Calculated properties

strontianite (strontium carbonate) (No. 62) / r2SCAN, Reuss's bound, as under hydrostatic pressure / K0 62 GPa; vs experimental value: bulk modulus = 62 GPa (powder, high-pressure X-ray diffraction)
Ba2BiInSe5 (Cmc21) / HSE06+D3 / calculated band gap 1.8 eV; vs experimental value: band gap = 1.4 eV
L12 Cu3Au (Pm-3m) / rVV10 / ΔHf 0.0 eV per atom; vs experimental value: formation enthalpy = -29 kJ/mol (320 K)
ScSI (No. 59) / vdW-DF-cx / calculated direct band gap 1.62 eV
thiospinel manganese thiochromite / RPBE / lattice parameter a 10.199 Å; vs experimental value: a = 10.07 Å (spinel)
La3Te4 (No. 220) / r2SCAN+D4 / calculated band gap 0.0 eV
cubic Laves phase LuAl2 (Fd-3m) / B3LYP / ΔHf -0.5 eV per atom
Ruddlesden-Popper Sr2TiO4 (I4/mmm), on the r2SCAN structure / B3LYP / calculated direct band gap 4.00 eV
C15 YFe2 / DFT (PBE) / net magnetic moment μ 1.1 μB per atom; vs experimental value: saturation moment per atom = 0.9333 μB
B1 calcium selenide / B3LYP / calculated band gap 3.6 eV; vs experimental value: band gap = 3.85 eV (NaCl type, single crystal, 2 K, indirect, X conduction band to Γ valence band)
Cu6Sn5 (No. 15) / DFT (PBE) / orientation-averaged shear modulus G 35.0 GPa / Young's modulus (isotropic average) 91.7 GPa / isotropic Poisson ratio ν 0.310 / elastic tensor component C11 135 GPa / elastic tensor component C12 56.2 GPa / elastic tensor component C13 53.3 GPa; vs experimental value: shear modulus = 35.9 GPa (ultrasonic pulse-echo), Young's modulus = 85.56 GPa (293 K, static compression test), Poisson's ratio = 0.31 (ultrasonic pulse-echo)
Cs2Hg3S4 (Ibam) / BEEF-vdW / ΔHf -0.5 eV per atom
ilmenite magnesium metatitanate / HSEsol / lattice parameter a 5.012 Å / c lattice constant 13.755 Å; vs experimental value: a = 5.054, c = 13.905 Å (geikielite, powder, 298 K, after cooling from 890 C, X-ray diffraction)
hcp thallium metal / OFR2 / elastic tensor component C33 56.2 GPa / elastic tensor component C44 7.9 GPa / elastic tensor component C66 3.5 GPa; vs experimental value: C33 = 52.8 GPa (hexagonal, single crystal, 298 K, adiabatic), C44 = 7.3 GPa (hcp, 300 K), C66 = 2.7 GPa (hexagonal, single crystal, 298 K)
EuRu4Sb12 (Im-3) / B3LYP / V/N 25 Å3/atom
KIn(TeO3)2 (Pnma) / HSE06+D3 / ΔHf -1.4 eV per atom